{"formula": "Na2SnPbI6", "sg": "P4/mmm", "xc": "GW (G0W0 from PBE)", "calculated energy band gap [eV]": 0.99}
{"formula": "wurtzite CdTe", "sg": "P63mc", "xc": "PBE+D3(BJ)", "cell parameter a [angstrom]": 4.601, "cell parameter along the c axis [angstrom]": 7.558, "density [g cm⁻³]": 5.752, "⟨dNN⟩ [angstrom]": 2.822, "shortest interatomic distance involving Cd [angstrom]": 2.822, "experimental value": "a = 4.57, c = 7.47 Å (hexagonal), density = 5.9 g/cm³ (wurtzite, 300 K)"}
{"formula": "tetragonal perovskite lead titanate", "case": "+2.4% biaxial strain parallel to (100)", "xc": "PBE0", "calculated energy band gap [eV]": 4.02}
{"formula": "Hf2SiN4", "sg": "Fd-3m", "case": "+3% biaxial strain in the (111) plane", "xc": "DFT-r2SCAN", "cell volume per atom [Å³/atom]": 11.9}
{"formula": "cubic Ir7Ti4Ge6", "sg": "Im-3m, cubic", "xc": "DFT-PBE", "remark": "doubtful: it includes the strain energy of another functional's geometry", "E_form [eV per atom]": -0.54}
{"formula": "monoclinic HfSi3O8", "sg": "P2/m, monoclinic", "xc": "DFT-PBE", "cell volume per atom [Å³/atom]": 9.2}
{"formula": "hexagonal Zr2SrBaS6", "sg": "P-6m2, hexagonal", "xc": "DFT-PBE", "E_form [eV per atom]": -1.73}
{"formula": "tetragonal YTaO4 (yttrium tantalate)", "sg": "P-4m2, tetragonal", "case": "external pressure of 12 GPa", "xc": "r²SCAN0", "calculated energy band gap [eV]": 4.83, "experimental value": "YTaO4 (P2/c): optical gap = 5.1 eV (at an unstated temperature, from absorption and luminescence, on a powder)"}
{"formula": "tetragonal ordered Hf0.5Ti0.5O2", "sg": "I-4m2, tetragonal", "case": "+0.75% biaxial strain parallel to (001)", "xc": "DFT (LDA)", "calculated energy band gap [eV]": 2.09, "experimental value": "Hf0.5Ti0.5O2 (orthorhombic, Pbcn): optical gap = 3.42 eV (film, as deposited, indirect allowed transition, XPS Hf:Ti 0.48:0.52, optical absorption)"}
{"formula": "trigonal LiAg2Cl2Br", "sg": "P3m1, trigonal", "case": "+1.5% biaxial strain parallel to (0001)", "xc": "DFT-PBEsol", "calculated lowest direct band-gap energy E_dir [eV]": 1.664}
{"formula": "orthorhombic Cu2SrO3", "sg": "Cmmm, orthorhombic", "case": "external pressure of 3 GPa", "xc": "DFT-PBEsol", "remark": "without LO-TO splitting", "maximum zone-center phonon frequency (no LO-TO splitting) [1/cm]": 620}
{"formula": "orthorhombic Ni3Pd", "sg": "Cmmm, orthorhombic", "xc": "DFT-PBE", "density of states within about 0.2 eV of the Fermi energy [states/eV per atom]": 1.583, "spin polarization near the Fermi level [%]": -78.88, "largest local spin magnetic moment μ_spin [μ_B]": 0.764}
{"formula": "chalcopyrite BeGeP2", "xc": "PET-OMat-S (machine-learned potential)", "cell volume per atom [Å³/atom]": 17.7}
{"formula": "monoclinic AuInS3", "sg": "C2/c, monoclinic", "case": "+2.4% biaxial strain parallel to (100)", "xc": "DFT-PBE", "largest In–ligand distance in the first coordination shell [angstrom]": 2.945, "out-of-plane strain ε⊥ for the (100) orientation [%]": -2.051}
{"formula": "tetragonal MoTiSr2O6", "sg": "P4/mmm, tetragonal", "xc": "DFT-PBEsol", "E_form [eV per atom]": -2.93}
{"formula": "monoclinic NiCo3RuSi10", "sg": "Cm, monoclinic", "case": "[010] axis strained uniaxially by +1%", "xc": "DFT-PBEsol", "density of states within about 0.4 eV of the Fermi energy [states/eV per atom]": 0.356, "strain energy [meV per atom]": 0.666, "uniaxial tensile stress (negative in compression) [GPa]": 1.630}
{"formula": "CdI2-type tin diselenide", "case": "[11-20] axis strained uniaxially by +2.25%", "xc": "r²SCAN+rVV10", "cell volume per atom [Å³/atom]": 26.6, "experimental value": "unstrained SnSe2 (P-3m1): volume = 25.64 Å³/atom (diffraction)"}
{"formula": "cubic TlMgLi2", "sg": "Fm-3m, cubic", "xc": "rev-vdW-DF2", "cell volume per atom [Å³/atom]": 19.2, "experimental value": "volume = 19.68 Å³/atom (diffraction)"}
{"formula": "SrAl2ZrO6", "sg": "R32", "xc": "DFT-PBEsol", "remark": "doubtful", "mh* (harmonic average over directions) [m_0]": 1.913}
{"formula": "FeCo4", "sg": "C2/m", "case": "+3% uniaxial strain along [100]", "xc": "PET-OMat-S (machine-learned potential)", "cell volume per atom [Å³/atom]": 11.2}
{"formula": "cubic Sn3Ga", "sg": "Fm-3m, cubic", "case": "external pressure of 1.5 GPa", "xc": "DFT-PBE", "cell volume per atom [Å³/atom]": 25.4}
{"formula": "In2AlAs3", "sg": "Pm", "xc": "WC", "calculated energy band gap [eV]": 0.17}
{"formula": "orthorhombic TaTi3Si2Ge2", "sg": "Pmmm, orthorhombic", "xc": "DFT (LDA)", "density of states within about 0.2 eV of the Fermi energy [states/eV per atom]": 0.607}
{"formula": "Mo4Cr2TlO17", "sg": "P-3m1", "xc": "DFT-r2SCAN", "largest local spin magnetic moment μ_spin [μ_B]": 1.980}